Simulation summary

Pb6S3SeTe2 (space group C2/m, #12) (+1.8% shear strain between [010] and [100]) was studied in PET-OMat-S (machine-learned potential) (remark: without LO-TO splitting), where its maximum zone-center phonon frequency (no LO-TO splitting) equals 177 cm^-1.
When MgMoO4 (C2/m) is measured, the volume is 13.23 Å³/atom (293 K, diffraction). Within DFT-r2SCAN, wolframite-type MgMoO4 (space group P2/c) is found to have a cell volume per atom of 10.9 Å^3/atom.
BaBi2CaI2O4 (space group Amm2, #38) (+3% biaxial strain in the (001) plane) was studied in SevenNet-0 (machine-learned potential), where its elastic strain energy equals 12.61 meV atom⁻¹ and its average in-plane stress (tensile positive) equals 2.686 GPa.
Hf2MoN4Zr (space group Pmmm, #47) was studied in SevenNet-l3i5 (machine-learned potential), where its cell volume per atom equals 11.5 Å^3/atom.
Within DFT (LDA), CMgN2 (space group R-3m, #166) (+2% uniaxial strain along [0001]) is found to have an elastic strain energy of 4.856 meV atom⁻¹ and an applied uniaxial stress (σ > 0 for tension) of 7.433 GPa.
CaMnF6 (space group R-3) (+1.5% biaxial strain in the (0001) plane, other dimensions held) was studied in DFT-HSE06, where its computed band-gap energy equals 5.60 eV.
In experiments on unstrained O2Te (P43212), the band gap is 3.69 eV (powder, 295 K, diffuse reflectance). paratellurite (O2Te) (-1% biaxial strain in the (110) plane) was studied in DFT-HSE06, where its computed band-gap energy equals 4.10 eV.
Hg2SiTe4 (space group I-42m) was studied in DFT-r2SCAN, where its effective mass of electrons equals 0.12 mₑ.
Within DFT-r2SCAN, Al5As3Sb2 (space group Imm2, #44) (+2% biaxial strain in the (001) plane) is found to have a cell volume per atom of 25.9 Å^3/atom.
Within AM05, AgPdAl2 (space group Fm-3m) (remark: without LO-TO splitting) is found to have a maximum zone-center phonon frequency (no LO-TO splitting) of 262 cm^-1.
Within PET-MAD-S 1.6 (machine-learned potential), V5Al (space group Cmmm) is found to have an enthalpy of formation of -0.12 eV atom⁻¹.
Within r2SCAN+rVV10, Mo2O8W (space group P-3m1, #164) is found to have a length of lattice vector a of 5.637 Å, a unit cell dimension c of 6.020 Å, a D_calc of 5.049 g/cm^3 and a mean NN distance of 1.787 Å.